- hexagonal LaF3 (lanthanum(III) fluoride) in No. 194: HSE06+D3 net magnetic moment 0.0 μB per atom
- ZnInAlTe4 in I-4: r²SCAN volume 33 Å³ per atom
- orthorhombic SiSe (silicon monoselenide) in No. 36: rev-vdW-DF2 net magnetic moment 0.0 μB per atom
- Na2Sr6Ir in Fm-3m, (211) surface: r²SCAN surface energy 0.3 J/m²
- tetragonal AgZn2InTe4 in No. 121: r²SCAN density 5.74 g/cm³, energy above competing phases 11 meV/atom, cohesive energy 2.62 eV/atom
- (10-12) hexagonal V5GaC2 surface in No. 194: r2SCAN+rVV10 surface energy 2.8 J/m²
- cubic Mg5Pd10Si16 in No. 216: r2SCAN, at 300 K with vibrations volume at 300 K with vibrations by r2SCAN 16.24 Å³ per atom [measured: volume 16.09 Å³/atom (diffraction)]
- orthorhombic CuInTeS in No. 24: r2SCAN+rVV10 volume 25 Å³ per atom
- (10-12) Nb2CP MAX phase surface: r²SCAN surface energy 2.2 J/m²
- (130) orthorhombic Sc3Ni3Zn surface in No. 63, no spin: r²SCAN surface energy 1.6 J/m²
- (001) monoclinic double perovskite Sr2ScNbO6 surface: r2SCAN+rVV10 surface energy 1.4 J/m²
- ZnInGaO4 in R3m: HSEsol formation energy -1.8 eV per atom
- BaCu2S2 in Pnma: r²SCAN net magnetic moment 0.0 μB per atom
- tetragonal Rh4Zn3As in No. 123: r²SCAN density 10.56 g/cm³, energy above competing phases 33 meV/atom, cohesive energy 4.11 eV/atom, states at Fermi level 0.25 per eV per atom
- inverse spinel diiron nickel tetraoxide in No. 91, temperature: 300: Boltzmann equation in the hybrid HSE06 (remark: without scattering by spins) mean lattice thermal conductivity in HSE06 at 300 K 25.1 W/(m K), lattice thermal conductivity in its worst direction at 300 K by the Boltzmann equation in HSE06 24.53 W/(m K), ratio of the best direction's lattice thermal conductivity to the worst's at 300 K by the Boltzmann equation in HSE06 1.07 [measured: NiFe2O4 (Fd-3m): thermal conductivity 12.3 W/(m K) (polycrystal, 93.3% dense, 300 K, laser flash diffusivity)]
- cubic Tl4MgI6 in No. 229: r2SCAN+rVV10 formation energy -0.8 eV per atom